DFT results

| Compound | Symmetry | Case | observed | Method | Remark | Result |
|---|---|---|---|---|---|---|
| intermetallic Ca2PtPd | #225 | - | - | OFR2 | - | N(E) within ~0.2 eV of EF 0.240 states/eV per atom |
| intermetallic Sc2AuZn | #123 | - | - | DFT-HSE06 | - | formation energy -0.7 eV per atom |
| Zn3Ag3Au3ZrHf2 | #44 | - | - | DFT-r2SCAN | - | formation energy -0.3 eV per atom |
| intermetallic Hf4RhCu | #123 | - | - | DFT-PBEsol | - | incompressibility 144 GPa |
| AlB2-type yttrium diboride | - | - | volume 11.98 Å³/atom (diffraction) | TM | - | volume 12 Å3/atom |
| gamma-GaSe | R3m | -1% uniaxial strain along [1-100] | unstrained GaSe (R3m): band gap 2.0 eV | DD-r²SCANH | - | theoretical energy band gap 2.3 eV |
| ZrTi2Ni3Si3 | P3m1 | - | - | DFT-PBEsol | doubtful | average ε∞ 21.07; directionally averaged long-wavelength refractive index 4.590 |
| ordered NbGa0.5Al1.5 | #166 | at 9 gigapascals | - | MACE-MPA-0 (machine-learned potential) | - | volume 15 Å3/atom |